Formula  Symmetry  System  Functional  Remark  Calculated smallest direct gap [eV]  observed
Rb2LaAgI6  P-3m1  on the lattice of Cs2LaAgI6  DSH  -  4.832  -
KNaTiF6  P312  +3% biaxial strain in the (10-10) plane, other dimensions held  GW (G₀W₀@r2SCAN)  -  9.929  -
CdI2-type GeI2  P-3m1  +1.5% biaxial strain in the (0001) plane, other dimensions held  DFT-HSE06  -  2.646  unstrained GeI2 (P-3m1): band gap = 2.59 eV (optical measurement)
fluorite-type SrCl2  Fm-3m  +1.2% biaxial strain in the (111) plane  HSE03  -  6.575  unstrained SrCl2 (Fm-3m): band gap = 7.5 eV (Cl K and L2)
ZnBeSe$_{2}$  P$\bar{4}$m2, #115  uniaxially strained by +1% along [001]  WC  -  2.200  -
Cu$_{2}$SiSe$_{3}$  Imm2, #44  -  DFT-HSE06  doubtful  0.650  -
Ti$_{2}$HfGeO$_{8}$  P2/m, #10  -  WC  -  1.674  -
ZnLiKS$_{2}$  I$\bar{4}$m2, #119  -  DFT-PBEsol  -  2.551  -
Al$_{3}$CuP$_{2}$Se$_{2}$  P$\bar{4}$m2, #115  -  B3LYP  -  2.539  -
polar orthorhombic hafnium(IV) oxide  Pca2$_{1}$, #29  10 GPa  GLLB-SC  -  7.828  HfO2 (phase not stated) at ambient pressure: smallest direct gap = 5.9 eV
In$_{3}$Sc$_{2}$AlN$_{6}$  P3m1, #156  -  DFT-HSE06  -  2.855  -
ordered Ga$_{0.25}$Al$_{0.75}$N  P$\bar{4}$3m, #215  biaxially strained by -0.75% in the (001) plane  DFT-HSE06  -  4.618  Ga0.25Al0.75N (alloy, wurtzite, P63mc): band gap = 5.25 eV (film, 300 K, deep-UV photoluminescence)
β-plumbous oxide  -  biaxially strained by +0.5% in the (100) plane  r2SCAN+rVV10  -  2.708  unstrained PbO (P4/nmm): smallest direct gap = 2.84 eV (300 K, optical absorption)
Ruddlesden-Popper dibarium stannate  I4/mmm, #139  biaxially strained by +0.8% in the (001) plane  DFT-PBEsol  -  3.111  -
orthorhombic LaGaO3  Pnma  -1.5% biaxial strain in the (001) plane  HISS  -  6.211  unstrained LaGaO3 (Pnma): band gap = 4.4 eV
CaRb$_{2}$F$_{4}$  I4/mmm, #139  -  DFT (LDA)  -  5.752  -
SnGaSe$_{3}$  P$\bar{3}$1m, #162  -  HSE12s  -  1.100  -
Rb4TeSe  P4/mmm  -  DFT-PBEsol  -  1.821  -
AlB3N4  P-43m  -  HSE06@PBE  -  5.002  -
CaHfO3  R-3  -  DFT-HSE06  -  6.746  -
B$_{3}$As$_{2}$Sb  Imm2, #44  biaxially strained by -2.4% in the (010) plane  r2SCANh  -  1.663  -
strontium tungsten oxide  P2/c, #13  -  DFT-PBEsol  -  3.482  -
AlSe  R-3m  on the lattice of AlTe  TM  -  0.889  -
InZn$_{3}$AgO$_{5}$  P1, #1  -  DFT (LDA)  doubtful: the gap is so narrow that the bands may be crossed or inverted  0.065  -
chalcopyrite magnesium silicon diphosphide  -  uniaxially strained by -2% along [110]  DFT-HSE06  -  2.086  unstrained MgSiP2 (chalcopyrite, I-42d): band gap = 2.34 eV (UV-vis-NIR transmittance)
MgPo  F-43m  -  DFT-PBEsol  -  1.087  -
α-germanium(II) selenide  Pnma, #62  uniaxially strained by +0.5% along [010]  sX-LDA  -  1.153  unstrained GeSe (orthorhombic layered, Pnma): smallest direct gap = 1.21 eV (300 K, photoreflectance)
Al$_{4}$PAs$_{2}$Sb  R3m, #160  uniaxially strained by +1% along [0001]  SOGGA  -  0.563  -
AlHgSI  P3m1, #156  -  DFT-r2SCAN  -  1.108  -
trititanium tetranitride  Pnma, #62  -  HSE12  -  1.325  -
Hf$_{2}$CdCaO$_{6}$  Imm2, #44  -  evGW0@r2SCAN  -  4.566  -
ordered ZnSe$_{0.5}$Te$_{0.5}$  P3m1, #156  0.5 GPa  DFT-HSE06  -  1.477  ZnSe0.5Te0.5 (alloy, F-43m) at ambient pressure: band gap = 2.12 eV